First-principles data

Cu4Ni2Sn3Sb3 in R32, +1% biaxial strain in the (11-20) plane / DFT (r2SCAN) / c lattice constant 15.26 Å / density 8.229 g/cm^3 / average nearest-neighbor distance ⟨dNN⟩ 2.572 Å / minimum first-shell distance around Sn 2.654 Å / maximum distance from Sn to its first-shell neighbors 2.726 Å / out-of-plane strain normal to (11-20) -0.969 %
strontium disilicide (SrSi2) in P-3m1, trigonal / DFT (PBEsol) / atomic volume 23 Å3/atom [experiment: SrSi2 (P4332): volume = 23.26 Å³/atom (diffraction)]
In2SSe2 in Imm2, orthorhombic / PBEsol+D3 / computed electronic band gap 0.6 eV
SrLaAgSSe2 in Cmcm / r2SCAN+D3(BJ)-ATM / formation energy -1.9 eV/atom
GeSiC in Imm2, orthorhombic, uniaxial strain ε = -3% along [100] / PET-OMAD-S (machine-learned potential) / softest optical mode frequency at q = 0 (negative if unstable) 157.2 1/cm
zinc-blende CdTe in F-43m, +4.5% shear strain between [001] and [110] / DFT (r2SCAN) / softest optical mode frequency at q = 0 (negative if unstable) 134.5 1/cm
NaAgLiSb in P63mc, +1% biaxial strain in the (0001) plane / PBEsol0 / atomic volume 22 Å3/atom
SbSeCl in C2/m, monoclinic, ε_biax = +3% in the (100) plane / HSE06+D3 / softest optical mode frequency at q = 0 (negative if unstable) -72.83 1/cm
Pt5NiSi3 in Amm2, orthorhombic / PET-OMat-S (machine-learned potential) / formation energy -0.6 eV/atom
PtNiGeSi in Pmn2_1, orthorhombic / DFT (r2SCAN) / electron-phonon interaction constant lambda 0.322 / electron MFP at 300 K 8.577 nm
AlB2-type yttrium diboride / DFT (PBEsol) / elastic stiffness c33 345.5 GPa / elastic stiffness c44 171.6 GPa / νH 0.146 / longitudinal sound speed in the polycrystalline material 8.637 km s⁻¹ / transverse acoustic velocity vT in polycrystalline form 5.559 km s⁻¹ / Debye temperature from elastic constants 797.5 K
Sc2Se2Te in Immm / DFT (r2SCAN) / hole effective mass mh* harmonically averaged over directions 0.256 m0
HfSi in P63/mmc / hybrid DFT (HSE06) (remark: doubtful: it includes the strain energy of another functional's geometry) / formation energy -0.2 eV/atom [experiment: HfSi (Pnma): formation enthalpy = -142 kJ/mol (298 K)]
InYO2 in R-3m, rhombohedral / hybrid DFT (HSE06) / incompressibility 112 GPa
TaWCo4 in Cmmm, orthorhombic / DFT (PBEsol) / formation energy 0.0 eV/atom
Na2SrGeBr6 in R3, rhombohedral / r2SCAN+rVV10+SOC / formation energy -1.8 eV/atom